Computed values

Mn2SeS in I-42d; HSE06 hybrid DFT; theoretical smallest direct gap 3.38 eV; density 3.84 g cm⁻³
TiCrO3 in P-1; r2SCAN+U; decomposition energy (negative if stable) 22 meV per atom
chalcopyrite copper iron sulfide; HSE06 hybrid DFT; bandgap calculated with the HSE06 hybrid functional 1.58 eV; vs experimental value: band gap = 0.53 eV
Pd2CuNaO6 in Cmmm; r2SCAN meta-GGA; density 6.02 g cm⁻³; decomposition energy (negative if stable) 31 meV per atom; atomization energy per atom 3.75 eV per atom; D(EF) 0.21 per eV per atom